DFT results

Experimentally, unstrained TiSi2 (Fddd) has a volume of 14.14 Å³/atom (diffraction). Within MACE-MPA-0 (machine-learned potential), C54-titanium disilicide (-0.75% uniaxial deformation along [100]) is found to have a volume of 13.9 Å³/atom.

In the lab, unstrained NaNO2 (Imm2) shows a volume of 13.00 Å³/atom (30 K, diffraction). ferroelectric sodium nitrite (+2% uniaxial deformation along [010]) was studied in PET-OMAD-S (machine-learned potential), where its volume equals 13.5 Å³/atom.